Calculated properties

formula & symmetry & system & functional & result & measured \\
\hline
Be26NiSe27 & F-43m & - & r2SCAN & formation energy -0.9 eV per atom & - \\
AsCuZr2 & P2_1/m & - & r2SCAN & net magnetic moment 0.0 μB per atom & - \\
Ca2O3Sr & P-3m1 & point defect N_{O} & r2SCAN, against HSE06's band edges & defect's donor level, below the conduction-band bottom 3.87 eV; defect's deepest level, from the nearer band edge 2.49 eV; dopant acceptor level above the valence-band top 2.52 eV & - \\
Rh4Sb3Te5 & R3 & - & r2SCAN & shear modulus 65 GPa; Young's modulus 164 GPa & - \\
Mg14HgZnO16 & P4/mmm & - & HSE06 & volume 10 Å³ per atom & - \\
HfO6Si2 & C2/c & - & G0W0 with the Bethe-Salpeter equation (from r2SCAN) & computed optical gap by G0W0 and the Bethe-Salpeter equation 7.30 eV; energy of the lowest direct exciton by G0W0 and the Bethe-Salpeter equation 7.34 eV; computed binding energy of the exciton that the optical gap counts 1.68 eV & - \\
Ba4S5Sn & I4/m & - & r2SCAN+rVV10 & volume 31 Å³ per atom & - \\
Ba2P2Zn & Ibam & - & r2SCAN+rVV10 & binding energy of a hydrogen-like acceptor 53.5 meV; orbital radius of a hydrogen-like acceptor 6.4 Å; binding energy of a hydrogen-like donor 21.5 meV; orbital radius of a hydrogen-like donor 16.7 Å; static permittivity that screens a point charge 19.9 & - \\
GdNiZn & P-62m & (11-21) facet & r2SCAN & adsorption energy of OH by r2SCAN -2.02 eV; adsorption energy of OOH by r2SCAN 1.94 eV; adsorption energy of OH less that of OOH by r2SCAN -3.952 eV & - \\
BrCu8F31Sr8 & Cm & - & r2SCANh & computed band gap 3.2 eV & - \\
Ba2O7V2 & P-1 & - & HSE06 & computed least direct gap 5.17 eV; computed band gap with spin-orbit coupling 5.15 eV & band gap 3.09 eV (powder, UV-visible absorption edge) \\
CdCu2O4Si & Pc & - & HSE06 & computed least direct gap 1.90 eV & - \\